DFT results

Compound; Space group; System; observed; Theory; Remark; Result
TcPt3O6; Cmmm; +3% biaxial strain in the (010) plane, other dimensions held; -; HSE06 hybrid DFT; -; calculated bandgap 0.00 eV
Bi3SbSe3; P21/m; -; -; HSE06 hybrid DFT; -; calculated bandgap 0.83 eV
BeCd6Se7; #146; -; -; PET-OMAD-S+D3(BJ) (machine-learned potential); -; formation energy from the elements -0.51 eV atom⁻¹
Ge2CdBi2; #139; -; -; r2SCAN meta-GGA; -; lowest zone-center optical phonon frequency (negative if imaginary) -48.77 1/cm
Rb2ZnGeSe4; #125; -; -; BEEF-vdW; -; configurational energy (I-42m ordering taken as zero) 8.930 meV/atom
C2H14F4O5TeZr; P-1; -; -; HSE06+D3(BJ); -; formation energy from the elements -1.30 eV atom⁻¹
Zn3V2O8; R-3m; -1% biaxial strain in the (0001) plane; -; HSE06 hybrid DFT; -; perpendicular strain ε⊥ along the (0001) normal 0.785 %
CoAg2CuSn4; #156; -; -; r²SCAN+rVV10; -; calculated bandgap 0.00 eV
Mo4ReS6Te4; R3m; at 1 GPa; -; r²SCAN+D3(BJ); -; atomic volume 20.1 Å^3/atom
AgPbSeF; #129; (001) biaxial strain, ε = -1%; -; DFT (PBEsol); -; "hole conductivity effective mass (directional harmonic mean) 0.543 m0; total energy per atom referenced to zero strain 1.043 meV/atom; half-trace of the in-plane stress tensor (compression negative) -0.867 GPa"
RuCuO3; #148; -; -; rVV10+U; doubtful: a missing or small moment may come from starting with too little spin, or none; electronic density of states near the Fermi level (within about 0.2 eV) 0.698 states/eV per atom
Ga3PAsSb; #156; ε_[0001] = -2%, uniaxial; -; HSE06 hybrid DFT; -; calculated bandgap 0.36 eV
Al5GaN5As; #1; -; -; r²SCAN+D3(BJ)-ATM; -; atomic volume 12.1 Å^3/atom
MgLa3O; #221; -; -; r2SCAN meta-GGA; -; formation energy from the elements -1.34 eV atom⁻¹
tungstic oxide; #113; (110) biaxial strain, ε = +0.5%; unstrained WO3 (P21/c): volume = 13.24 Å³/atom (diffraction); HSE06 hybrid DFT; -; atomic volume 14.0 Å^3/atom
Bi2O2Se; I4/mmm; -; -; r²SCAN0; -; calculated minimum direct energy gap 3.163 eV